DFT results

Formula, Symmetry, System, Theory, Computed lowest direct bandgap [eV], experiment
ordered SnS₀.₅Se₁.₅, #156, external pressure of 4.5 GPa, HSE06, 1.316, -
ordered In₀.₅Ga₀.₅P₀.₇₅As₀.₂₅, #160, +3% equibiaxial strain in (0001), GW (G0W0 from PBE), 0.600, -
wurtzite AlN, -, -, GW (G0W0 from PBE), 5.652, "band gap = 6.2 eV (adamantine, 300 K)"
BiNaTe₂, #166, -, r2SCAN, 1.668, -
ordered PbHf₀.₅Zr₀.₅O₃, #123, external pressure of 4 GPa, HSE06@PBE, 3.509, -
SbGaN2, P3m1, -, PBE, 0.695, -
ordered Zr₀.₅Ti₀.₅O₂, #65, -0.8% equibiaxial strain in (100), LAK, 2.885, "unstrained Zr0.5Ti0.5O2 (alloy, Pbcn): band gap = 3.65 eV (diffuse reflectance at room temperature)"
sinoite (N₂OSi₂), -, external pressure of 20 GPa, GLLB-SC, 9.179, -
CdZn2S3, P3m1, "+2.4% biaxial strain in the (0001) plane, other dimensions held", r2SCAN, 1.728, -
Ga3AlN4, P-43m, +1% uniaxial strain along [111], GW (G0W0 from PBEsol), 3.283, "Ga3AlN4 (alloy, P63mc): band gap = 3.95 eV (film, 106 nm, 300 K, spectroscopic ellipsometry)"
ClGa₂N, #31, -, HSE06@PBE, 2.613, -
ClPZr, #156, +1.6% equibiaxial strain in (0001), LDA (VWN), 1.861, -
gamma-Li₃O₄P, -, -1% equibiaxial strain in (001), HSE06@PBE, 7.832, "unstrained Li3O4P (γ, Pnma): band gap = 8.0 eV (single crystal)"
ordered GeS₀.₂₅Se₀.₅Te₀.₂₅, #6, +1.12% [100]/[010] shear strain, HSE06@PBE, 1.096, -
ordered Hf₀.₂₅Zr₀.₇₅Se₂, #215, -, TASK, 1.422, -
AsSSbTe₂, #160, -, GW (G0W0 from PBE), 0.428, -
delafossite AgAlO₂, #166, -3.6% [0001] uniaxial strain, HSE06@PBE, 4.062, -
Al₂Se₃, #146, -, HSE06@PBE, 2.143, "Al2Se3 (defect wurtzite, P63mc): band gap = 3.1 eV (300 K)"
MgO₆Sn₅, #99, +0.8% equibiaxial strain in (001), LDA, 1.375, -
MgO, #136, +1% [001] uniaxial strain, PBE0@PBE, 5.789, "unstrained MgO (rock salt, Fm-3m): band gap = 7.7 eV"
Nb₂O₅, #65, -, HSE06, 3.335, "Nb2O5 (orthorhombic, Pbam): band gap = 3.5 eV"
GeO₃Zr, #87, external pressure of 1.5 GPa, HSE06@PBE, 2.795, -
O₃SrTi, #160, -, PBE, 2.622, O3SrTi (Pm-3m): smallest direct gap = 3.85 eV (spectroscopic ellipsometry at room temperature)
HfSSe, R3m, -, GW (G0W0 from PBE), 1.727, -